rhombohedral Cr2S3 (R-3): theory against experiment

Density: expt.: 3.922 g/cm³ (rhombohedral, x-ray); 3.77 g/cm³ (rhombohedral) | calculated: DFT-PBE 3.946 g/cm³; DFT (r2SCAN) 3.86 g/cm³; r2SCAN+rVV10 3.93 g/cm³
Curie temperature: expt.: 120 K (rhombohedral) | calculated: DFT (r2SCAN) 95 K
Curie-Weiss temperature: expt.: -636 K (β); -585 K (trigonal, Curie-Weiss fit above 300 K); -610 K (rhombohedral, fitted over 245-940 K) | calculated: DFT (r2SCAN) -137 K
Lattice constant a: expt.: 5.937 Å (β (hR10)); 5.94 Å | calculated: DFT (r2SCAN) 5.954 Å; DFT-PBE 5.919 Å
Lattice constant c: expt.: 16.698 Å (β (hR10)); 16.67 Å; 16.65 Å (rhombohedral) | calculated: DFT (r2SCAN) 16.79 Å; DFT-PBE 16.66 Å
Band gap: expt.: 0.98 eV (powder, UV-Vis absorption) | calculated: hybrid DFT (HSE06) 1.34 eV; DFT (r2SCAN) 0.81 eV; r2SCAN+rVV10 0.80 eV; GW (G₀W₀@r2SCAN) 1.43 eV; DFT-PBEsol 0.26 eV; PW91 0.36 eV; r2SCANh 1.35 eV; HSE03 1.14 eV; DFT-PBE 0.35 eV